Computed values

Q: What does PET-OMAD-S (machine-learned potential) give for ZrAuAl2 (space group P4/mmm, tetragonal)?
A: The Hill shear modulus is 60.53 GPa, the modulus of elasticity (Hill average) is 155.2 GPa, the C11 is 182.8 GPa, the C12 is 97.49 GPa, the C13 is 84.71 GPa and the C33 is 171.8 GPa.

Q: What does r²SCAN give for Ga4AlBSb6 (space group P3m1, trigonal)?
A: The density is 5.335 g cm⁻³, the ⟨dNN⟩ is 2.560 angstrom, the cell parameter a is 4.248 angstrom, the lattice parameter c is 20.86 angstrom and the d_avg (Sb site to first-shell neighbours) is 2.602 angstrom.

Q: What does r²SCAN give for SrHfPt2 (space group P4/mmm)?
A: The density is 12.73 g cm⁻³, the ⟨dNN⟩ is 2.925 angstrom, the cell parameter a is 3.382 angstrom, the lattice parameter c is 7.484 angstrom and the mean distance between the platinum site and the 5 closest atoms is 2.816 angstrom.

Task: estimate the HSE result for wurtzite ZnO (space group P63mc) (-3% biaxial strain in the (10-10) plane, other dimensions held).
Answer: lowest Γ-point phonon frequency excluding acoustic modes (imaginary reported as negative) 89.19 1/cm

Task: estimate the DFT-LDA result for AgCuIn2Se4 (space group I-4, tetragonal) ([001], [100] shear strain component = +1.5%).
Answer: computed VBM–CBM gap 0.0 eV
Measurements on AgCuIn2Se4 (alloy, I-42d) find a band gap of 1.14 eV (film, optical absorption).

Q: What does r²SCAN give for ThSi2-type YSi2 (space group I4_1/amd, tetragonal) ((110) in-plane biaxial strain of +1.5%)?
A: The DOS within ~0.2 eV of EF is 0.397 states/eV per atom, the ΔE vs. the undeformed cell is 4.462 meV per atom and the average in-plane stress (tensile positive) is 2.469 GPa.

Task: estimate the TASK result for Sn5ZnS3Se3 (space group R3) (on the lattice of Cd5ZnS3Se3).
Answer: DOS within ~0.4 eV of EF 0.298 states/eV per atom

Task: estimate the PBEsol+SOC result for C15 TaCo2 (space group Fd-3m, cubic).
Answer: net magnetization 0.2 μB per atom

Task: estimate the HSE03 result for LaZnPO (space group R-3m, rhombohedral) (uniaxial [11-20] strain of -3%).
Answer: lowest Γ-point phonon frequency excluding acoustic modes (imaginary reported as negative) 77.81 1/cm

Task: estimate the TPSS result for LuNbO4 (space group Pban, orthorhombic) (remark: doubtful).
Answer: mh* (harmonic average over directions) 1.796 m₀

Q: What does DSH give for Sr4Br3Cl5 (space group Pm) (+5.4% shear strain between [100] and [010])?
A: The computed VBM–CBM gap is 8.0 eV.

Q: What does GGA-PBEsol give for TiPd2 (space group I4/mmm) (+2% uniaxial strain along [100]) (remark: doubtful)?
A: The ΔE vs. the undeformed cell is -4.656 meV per atom.

Q: What does HSE give for CaSn2Te3 (space group P-3m1, trigonal) (remark: without LO-TO splitting)?
A: The highest-frequency Γ mode without LO–TO splitting is 186 1/cm.

Q: What does MS0 give for HfIr2Zn (space group Fm-3m)?
A: The DOS within ~0.2 eV of EF is 0.094 states/eV per atom.

Q: What does GGA-PBEsol give for Y2LuFeO (space group P4/mmm, tetragonal) (under 15 GPa)?
A: The DOS within ~0.2 eV of EF is 1.020 states/eV per atom, the electron spin polarization in an energy window around EF is -11.58 % and the highest spin magnetic moment among all atomic sites is 2.227 Bohr magnetons.

Task: estimate the PET-OMAD-S (machine-learned potential) result for Zr3NbC2N2 (space group P-6m2).
Answer: bulk modulus B0 236 GPa

Q: What does GGA-PBEsol give for NaSbO2 (space group C2/c, monoclinic) (remark: doubtful: it relaxed to a cell whose proportions differ from the given one's by over 8%)?
A: The atomic volume is 15 Å³ per atom.

Q: What does GGA-PBEsol give for InAsO4 (space group I4_1/a, tetragonal)?
A: The heat of formation is -1.4 eV/atom.
Measurements on InAsO4 (phase not stated) find a formation enthalpy of -233.8 kcal/mol (298 K).

Task: estimate the GGA-PBEsol result for HfSe2 (space group Pbca, orthorhombic).
Answer: lowest Γ-point phonon frequency excluding acoustic modes (imaginary reported as negative) 44.94 1/cm

Q: What does r²SCAN give for GaAl4N5 (space group R3m, rhombohedral)?
A: The cell parameter a is 3.108 angstrom, the lattice parameter c is 38.07 angstrom, the density is 3.875 g cm⁻³, the ⟨dNN⟩ is 1.893 angstrom, the shortest Ga–neighbor distance in the first coordination shell is 1.925 angstrom and the distance from gallium to the furthest atom in its first coordination sphere is 1.960 angstrom.

Q: What does GGA-PBEsol give for TiPdNiGa (space group F-43m, cubic)?
A: The atomic volume is 14 Å³ per atom.

Q: What does GGA-PBEsol give for rutile GeO2 (uniaxial [110] strain of -2%)?
A: The atomic volume is 9 Å³ per atom.
In experiments on unstrained GeO2 (P42/mnm), the volume is 9.26 Å³/atom (diffraction).

Q: What does HSE give for SrCa2LaRh (space group P4/mmm) (remark: without LO-TO splitting)?
A: The highest-frequency Γ mode without LO–TO splitting is 182 1/cm.

Task: estimate the HSE result for Mg2La2Pd (space group I4/mmm, tetragonal) (under biaxial strain of +3% in the (001) plane, other dimensions fixed) (remark: without LO-TO splitting).
Answer: highest-frequency Γ mode without LO–TO splitting 198 1/cm

Task: estimate the HSE06+D3(BJ) result for SnZr2S3Se3 (space group P3m1, trigonal).
Answer: C33 51.93 GPa, C44 15.22 GPa and Poisson's ratio (Voigt–Reuss–Hill average) 0.224

Q: What does PET-MAD-S 1.6 (machine-learned potential) give for Zn2Sn2SSe2Te (space group Pmm2, orthorhombic) (remark: without LO-TO splitting)?
A: The highest-frequency Γ mode without LO–TO splitting is 205 1/cm.

Q: What does GGA-PBEsol give for W3Ge4Si2 (space group C222)?
A: The DOS within ~0.2 eV of EF is 0.212 states/eV per atom, the Hill shear modulus is 121.4 GPa, the modulus of elasticity (Hill average) is 303.8 GPa, the Poisson's ratio (Voigt–Reuss–Hill average) is 0.251, the longitudinal sound speed in the polycrystalline material is 5.631 km s⁻¹ and the polycrystalline transverse sound velocity is 3.246 km s⁻¹.

Task: estimate the MACE-MPA-0 (machine-learned potential) result for Hf2FeZn3 (space group R-3m, rhombohedral).
Answer: heat of formation -0.2 eV/atom

Q: What does DFT-LDA give for Y4Sc2C3 (space group C2/m, monoclinic)?
A: The DOS within ~0.2 eV of EF is 0.915 states/eV per atom.

Q: What does HSE give for LaInN (space group P4/nmm, tetragonal) (remark: without LO-TO splitting)?
A: The highest-frequency Γ mode without LO–TO splitting is 491 1/cm.

Q: What does SevenNet-l3i5 (machine-learned potential) give for CdPbBr6 (space group R-3, rhombohedral)?
A: The lowest Γ-point phonon frequency excluding acoustic modes (imaginary reported as negative) is 23.19 1/cm.

Task: estimate the revTPSS result for Hf2MnRu (space group Fm-3m).
Answer: computed VBM–CBM gap 0.0 eV